PBEsol predicts that the (110) cristobalite-like germanium(IV) selenide surface in No. 122 (d$_{slab}$ = 10.2 Å) has a calculated smallest direct gap of 1.400 eV. When bulk GeSe2 (P21/c) is measured, the band gap is 2.5 eV (crystalline).
HSE06 gives the (11-20) wurtzite zinc telluride surface (d$_{slab}$ = 4.4 Å) a calculated smallest direct gap of 3.515 eV. As measured, ZnTe (P63mc) has an optical gap of 3.13 eV (nanostructure, 1.5 nm, (11-20) face, UV-Vis absorption).
HSE06@PBE predicts that the (11-20) CaGaGeH surface in No. 156 (d$_{slab}$ = 10.4 Å) has a calculated smallest direct gap of 1.108 eV.
PBE gives the (110) surface of SnSiO4 in I41/amd (9.3 Å film) a calculated smallest direct gap of 1.751 eV.
r2SCAN gives the (100) SnSi$_2$ surface in No. 74 (H-passivated thin film, t = 4.0 Å) a calculated smallest direct gap of 1.604 eV.
LDA predicts that a sheet of WSTe in R3m (1 layer) has a calculated smallest direct gap of 1.557 eV.
LDA predicts that diantimony triselenide in No. 62 has a calculated smallest direct gap of 0.749 eV. As measured, it has a smallest direct gap of 1.17 eV (orthorhombic, 298 K).
HSE06 gives the (11-20) SnSi$_2$Ge$_3$ surface in No. 156 (H-passivated thin film, t = 6.0 Å) a calculated smallest direct gap of 2.077 eV.
PBEsol predicts that a slab cut parallel to the (10-10) plane of aluminium nitride (thickness ~8 Å, Sc replacing the outermost Al atoms) has a calculated smallest direct gap of 1.847 eV.
LDA gives orthorhombic germanium(II) selenide a calculated smallest direct gap of 0.832 eV. In experiments on it, the smallest direct gap is 1.15 eV (single crystal, room-temperature absorption).
vdW-DF2 predicts that orthorhombic magnesium silicon nitride in No. 33 has a calculated smallest direct gap of 4.742 eV. As measured, MgSiN2 (Pna21) has a smallest direct gap of 6.35 eV (film, optical transmittance).
PBE0@PBE gives BaNCSCl in No. 11 a calculated smallest direct gap of 6.012 eV.
HSE06 gives the (001) surface of ThGeO4 in I41/a (14.3 Å film) a calculated smallest direct gap of 5.626 eV.
SCAN predicts that the (100) Ga$_3$Al$_2$As$_3$Sb$_2$ surface in No. 119 (d$_{slab}$ = 4.2 Å) has a calculated smallest direct gap of 1.149 eV.
HSE06@PBE predicts that a sheet of Sb6SSe4Te4 in Cm (1 layer) has a calculated smallest direct gap of 1.310 eV.
r2SCAN gives the (11-20) alpha-germanium(II) telluride surface in No. 160 (d$_{slab}$ = 4.2 Å) a calculated smallest direct gap of 0.930 eV.